1. AgAlTe2 (I-42d), +1.6% biaxial strain in the (001) plane, other dimensions held: HSE06@PBE theoretical E_gap 1.73 eV [lab value: unstrained AgAlTe2 (I-42d): band gap = 2.3 eV]
2. GaAl₃S₄ (#121), 7.5 GPa: rev-vdW-DF2 theoretical E_gap 0.00 eV
3. Li2SrSnS4 (I-42m), at 1 GPa: GW (G0W0 from PBEsol) theoretical E_gap 3.90 eV [lab value: Li2SrSnS4 (tetragonal, I-42m) at ambient pressure: band gap = 3.1 eV]
4. In₂GaN₃ (#44): r2SCAN meta-GGA theoretical E_gap 0.38 eV